| compound | space group | system | experiment | theory | remark | magnetic moment [μB/atom] |
|---|---|---|---|---|---|---|
| L12-ordered Fe₃Pt | - | - | saturation moment per atom 2.15 μB | OFR2 | - | 2.16 |
| IrNi₆Au | P4/mmm | - | - | r²SCAN | - | 0.69 |
| LiCrSe₂ | P3̄m1 | - | - | WC | - | 0.75 |
| CoNiFe₆ | Cmmm | [010], [100] shear strain component = +2.25% | - | HSE | - | 2.51 |
| IrCo₂PdGa₄ | R3̄m | - | - | HSE12s | - | 0.41 |
| Sr₃LaRuZnO₈ | Amm2 | (100) in-plane biaxial strain of +1.6% | - | HSE | - | 0.21 |
| Mn₂B₂Ge | Cmmm | - | - | BLYP | - | 0.28 |
| In₂VF₆ | C2/m | spin-polarized, FM | - | r²SCAN | - | 0.11 |
| TiW₂Mo₃Co₇ | R3m | - | - | v2-sregTM | - | 0.24 |
| HfFe4Al8 | I4/mmm | at 10 GPa | - | HSE | - | 0.56 |
| TaMoFe₄ | P3̄m1 | (0001) in-plane biaxial strain of +1.2% | - | GGA-PBEsol | doubtful | 0.44 |
| Fe₇Ni₅ | Pmm2 | - | - | HSE | - | 2.03 |
| CrTe2 | C2/m | spins 120° spiral | CrTe2 (P-3m1): saturation moment per atom 0.5667 μB | WC | - | 0.00 |
| PuF3 | P63/m | - | - | HSE | - | 1.25 |
| WCr₂PtN | P4/mmm | - | - | GGA-PBEsol | - | 0.00 |
| MgZnPbMnO₆ | R3 | - | - | HLE17 | - | 0.30 |